First-principles data

Calculations on RbZn2AsSe (I-4m2) with DFT-PBEsol yield a formation energy per atom of -0.4 eV per atom. With MACE-MPA-0 (machine-learned potential), we obtain for NiPdPtFe (Pmm2) (+2.4% (001) biaxial strain) a cell volume per atom of 14 Å^3/atom. Calculations on ordered Ga1.5Al0.5O3 (Cm) with revPBE yield a calculated direct band gap of 2.731 eV. When Ga1.5Al0.5O3 (alloy, monoclinic beta, C2/m) is measured, the band gap is 5.15 eV (film, XPS energy loss onset). Calculations on TiPbN2 (R-3m) (with the lattice vectors of GeTiN2) with DFT-PBE (remark: doubtful) yield an electronic DOS in a window of about ±0.2 eV centered on the Fermi energy of 0.114 states/eV per atom.